* Zn2Hg2TeSe3 [#8]: HISS calculated VBM–CBM gap 0.28 eV
* Pt2AuZn7 [#156]: DFT-PBEsol calculated VBM–CBM gap 0.00 eV
* RuPtP [F-43m], (110) surface, 3.9 Å film: DFT-HSE06 calculated VBM–CBM gap 0.00 eV
* NaHClBr [#8]: DFT-HSE06 calculated VBM–CBM gap 5.70 eV
* Ag2AlGaSSe3 [#1]: BEEF-vdW calculated VBM–CBM gap 1.14 eV
* Sc2PtSn [#11], (010) facet, d_slab = 4.4 Å: DFT-HSE06 calculated VBM–CBM gap 0.20 eV
* AcCN2F [#11], (010) facet, d_slab = 10.3 Å: DFT-r2SCAN calculated VBM–CBM gap 3.83 eV
* MnFeAl [I4mm], (110) surface, 9.4 Å film: HSE12 calculated VBM–CBM gap 0.00 eV
* TaAg2Pt2 [Cm]: DFT-r2SCAN calculated VBM–CBM gap 0.00 eV
* V5CoPt4 [#123], (110) facet, d_slab = 5.6 Å: DFT-r2SCAN calculated VBM–CBM gap 0.00 eV
* Sc4IrCuAuIn [P2/m]: HISS+SOC calculated VBM–CBM gap 0.00 eV
* LaNi2BiAs [#129], (100) facet, d_slab = 8.8 Å: DFT (LDA) calculated VBM–CBM gap 0.00 eV
* CdBe2Se2S [#9]: MS0 calculated VBM–CBM gap 3.15 eV
* ScBi2Se2S2Cl [Cm]: DFT (LDA) calculated VBM–CBM gap 1.19 eV
* AuAsTe [C2/m], (001) surface, 19.7 Å film: HSE12 calculated VBM–CBM gap 0.00 eV
* LiInSe2 (LISe) [#166], (10-10) facet, d_slab = 5.6 Å: HSEsol calculated VBM–CBM gap 1.39 eV [measured: bulk LiInSe2 (Pna21): band gap = 2.86 eV]
* ordered Cd0.8Zn0.2Te [#82], (100) facet, d_slab = 10.1 Å: N12-SX calculated VBM–CBM gap 1.80 eV [measured: bulk Cd0.8Zn0.2Te (alloy, F-43m): band gap = 1.57 eV (300 K, optical transmission cut-on)]
* VTa2NbC4 [R-3m], (11-20) surface, 7.7 Å film: DFT-HSE06 calculated VBM–CBM gap 0.00 eV
* ordered Mg0.2Cd0.8S [#160], (11-20) facet, d_slab = 8.2 Å: DFT-HSE06 calculated VBM–CBM gap 2.92 eV
* ScHfRhZn [P4mm], (110) surface, 6.9 Å film: r2SCAN+SOC calculated VBM–CBM gap 0.00 eV
* Y3Fe2B2N3 [#139], (100) facet, d_slab = 5.1 Å: DFT (LDA) calculated VBM–CBM gap 0.00 eV
* Fe2Ni [#62]: BLYP calculated VBM–CBM gap 0.00 eV
* Pt2Cu13 [P-1], (001) surface, 10.9 Å film: DFT-r2SCAN calculated VBM–CBM gap 0.00 eV
* NiV2Se6 [C2/m], sheet, 2 layers: HSE06+D3(BJ) calculated VBM–CBM gap 0.00 eV